## HfSeTe (P3m1), at 1.5 GPa
r²SCAN+rVV10 results
volume: 26.8 Å³/atom

## Ta₅VCN₅ (No. 156)
r²SCAN+SOC results
volume: 10.5 Å³/atom

## molybdenum ditelluride (MoTe₂) (No. 187)
r²SCAN+rVV10 results
volume: 26.5 Å³/atom
measured: MoTe2 (P63/mmc): volume 24.96 Å³/atom (diffraction)

## Ca₂AuSb (No. 225)
PBEsol results
volume: 25.2 Å³/atom

## In2SeS (Cm)
rev-vdW-DF2 results
volume: 25.5 Å³/atom

## Ti2SiGe (P2/m)
r²SCAN results
volume: 15.2 Å³/atom

## KIrSe2 (R-3m)
LDA results
volume: 21.7 Å³/atom

## Ca2AuO2I (R-3m)
PET-MAD-S 1.6 (machine-learned potential) results
volume: 21.5 Å³/atom

## Sn₂ZnO₃ (No. 11)
HSE06 results
volume: 18.2 Å³/atom

## KRbLaYTeS3 (Pm)
HSE06 results
volume: 31.0 Å³/atom

## Ti₂Ge₅C₇ (No. 160)
PET-OMat-S+D3(BJ) (machine-learned potential) results
volume: 12.3 Å³/atom

## BaPbSe₃ (No. 12)
HSE06 results
volume: 35.2 Å³/atom

## rock-salt magnesium selenide (No. 225), +1.2% uniaxial deformation along [001]
PET-OMat-S (machine-learned potential) results
volume: 21.0 Å³/atom

## D022 VNi₃ (No. 139), +0.8% uniaxial deformation along [001]
BLYP results
volume: 11.8 Å³/atom
measured: unstrained VNi3 (I4/mmm): volume 11.31 Å³/atom (diffraction)

## Ba2SrGa2 (P-3m1)
r²SCAN+D4 results
volume: 37.8 Å³/atom

## CsNa2I3 (P-3m1)
PBEsol results
volume: 39.3 Å³/atom

## CdHgSTe (R3m)
r²SCAN+D3(BJ)-ATM results
volume: 29.9 Å³/atom

## Ag₃AuS₂ (No. 166)
PET-OMat-S (machine-learned potential) results
volume: 26.4 Å³/atom
measured: Ag3AuS2 (P4132): volume 19.13 Å³/atom (diffraction)

## β-BaZrP₂O₈
MS-PBEl results
volume: 15.7 Å³/atom

## AuLi₃ (No. 221)
HISS results
volume: 16.0 Å³/atom
measured: AuLi3 (Fm-3m): volume 15.64 Å³/atom (diffraction)

## Ca₂SnP₂ (No. 36)
mBEEF results
volume: 24.9 Å³/atom

## Hf₂ZrSe₆ (No. 8)
PBEsol results
volume: 24.5 Å³/atom

## Pb₃Se₄ (No. 12)
PET-OMAD-S (machine-learned potential) results
volume: 29.6 Å³/atom

## KNCO (No. 160)
PBEsol results
volume: 19.7 Å³/atom